Al4Se3S in P-6m2 was studied in PBE+D3(BJ), where its computed Eg^dir equals 2.119 eV.
FeCrBaO4 in Cm was studied in PBE+U, where its net magnetic moment μ equals 0.0 μB/atom.
Within DFT (PBEsol), GeSiN2O in Cc (Cc order with 43% unlike pairs) is found to have a volume per atom of 13 A^3/atom.
CuYF2Cl2 in P4mm was studied in r2SCAN+rVV10, where its computed bandgap equals 1.3 eV.
ZrCoN2Cl in F222 (+3.6% biaxial strain in the (001) plane) was studied in DFT (PBEsol), where its unit-cell parameter a equals 5.221 Å, its b equals 5.435 Å, its cell length c equals 10.70 Å, its volumetric mass density equals 4.674 g/cm³, its average nearest-neighbor distance ⟨dNN⟩ equals 2.003 Å and its d_min(Co–first shell) equals 1.772 Å.
Within HSE06@PBE, HfSSe in C2/m (+1.2% shear strain between [010] and [100]) is found to have a computed Eg^dir of 1.205 eV.
Within revTPSS, MnFeCo3Ni3 in P-4m2 is found to have a density of states within about 0.2 eV of the Fermi energy of 0.956 states/eV per atom, a spin polarization P close to the Fermi level of -38.60 % and a maximum spin magnetic moment on a single atom of 3.033 μ_B.
WSiC2 in P3m1 was studied in TPSS (remark: doubtful: it includes the strain energy of another functional's geometry), where its enthalpy of formation equals 0.2 eV/atom.
Within DFT (PBE), Al6CuIr in P-6m2 (at 1.5 GPa) is found to have a unit-cell parameter a of 4.322 Å, a cell length c of 7.632 Å, a volumetric mass density of 5.616 g/cm³, an average nearest-neighbor distance ⟨dNN⟩ of 2.497 Å, a d_min(Ir–first shell) of 2.496 Å and a longest Ir–neighbour distance in the first coordination sphere of 2.828 Å.
FeZn in Pm-3m was studied in DFT-LDA, where its net magnetic moment μ equals 0.9 μB/atom.
As measured, unstrained MnO2 (P42/mnm) has a volume of 9.26 Å³/atom (diffraction). Within r2SCAN meta-GGA, β-MnO2 in P42/mnm (+2.4% biaxial strain in the (001) plane) is found to have a volume per atom of 9 A^3/atom.
An ultrathin sheet of CrAsSe4 (-1.5% biaxial strain in its plane) was studied in HSEsol (remark: doubtful: the k-mesh, or the interpolation on it, may be too coarse), where its net magnetic moment μ equals 0.4 μB/atom.